Ge2BiSb3S8 [C222, #21] by optB88-vdW -> atomic volume 24.6 Å³ per atom
copper gallium disulfide (CuGaS2) [P3m1, #156] by DFT (PBEsol) -> atomic volume 18.5 Å³ per atom; vs experimental value: CuGaS2 (I-42d): volume = 18.75 Å³/atom (diffraction)
PbSc2SrO6 [P4/mmm, #123] by MACE-MPA-0 (machine-learned potential) -> atomic volume 14.1 Å³ per atom
CsCl-type CdSc by PET-OMat-S (machine-learned potential) -> atomic volume 22.3 Å³ per atom
PdPtFe2 [Pmmm, #47] by DFT (PBEsol) -> atomic volume 13.3 Å³ per atom
L10 iron palladium, FM spin arrangement by DFT (PBE) -> atomic volume 13.9 Å³ per atom
Ni12Ca2As4P3 [P-6, #174] by DFT (PBE) -> atomic volume 13.3 Å³ per atom
gallium niobate (GaNbO4) [P-4m2, #115] by MACE-MPA-0 (machine-learned potential) -> atomic volume 10.7 Å³ per atom; vs experimental value: GaNbO4 (C2): volume = 12.59 Å³/atom (diffraction)
ZnCdS2 [P3m1, #156], +1.2% isotropic strain within the (0001) plane by DFT (PBE) -> atomic volume 23.3 Å³ per atom
SnAl6ZnN8 [Pm, #6], uniaxially strained by -1.5% along [010] by DFT (PBE) -> atomic volume 11.3 Å³ per atom
fluorite-type magnesium fluoride by revPBE -> atomic volume 10.7 Å³ per atom; vs experimental value: MgF2 (P42/mnm): volume = 10.88 Å³/atom (diffraction)
Ir4C [Pm-3m, #221] by r2SCAN meta-GGA -> atomic volume 13.2 Å³ per atom
NiPtSi2 [Pm, #6] by PET-OMAD-S (machine-learned potential) -> atomic volume 13.4 Å³ per atom
Ni3Co3Li2C2 [P-4m2, #115] by DFT (PBEsol) -> atomic volume 10.0 Å³ per atom
SnNCl [P3m1, #156], uniaxially strained by -3% along [1-100] by PBE+D3(BJ) -> atomic volume 18.5 Å³ per atom
Sn3As2 [Pn-3m] by DFT (PBE) -> atomic volume 32.2 Å³ per atom